Computed values

At the r2SCAN meta-GGA level, Fe2ScSi2 (I4/mmm) shows a density of 4.92 g/cm³, an energy above competing phases of 30 meV/atom, a cohesive energy of 5.08 eV/atom and a states at Fermi level of 0.35 per eV per atom. At the r2SCAN meta-GGA level, Co2TaB4 (P-4m2) shows a formation energy of -0.45 eV per atom. According to r2SCAN+rVV10, calcite-type CrBO3 has a density of 4.29 g/cm³, an energy above competing phases of -40 meV/atom and a cohesive energy of 6.29 eV/atom. According to r2SCAN+U, CrKF3 (P3121) has a volume of 14.6 Å³ per atom. In experiments on CrKF3 (I4/mcm), the volume is 14.69 Å³/atom (diffraction). At the r2SCAN meta-GGA level, Co4MnY (Cmmm) shows a density of 7.25 g/cm³, a cohesive energy of 4.49 eV/atom and a states at Fermi level of 0.767 per eV per atom. At the r2SCAN+rVV10 level, Ta9C8S2 (R-3m) shows a formation energy of -0.80 eV per atom. At the HSE06 hybrid DFT level, Eu(OH)2·H2O (Pmc21) shows a band gap by HSE06 of 1.84 eV. According to r2SCAN+rVV10, Al2NiS4 (P-3m1) has a calculated least direct gap of 1.84 eV.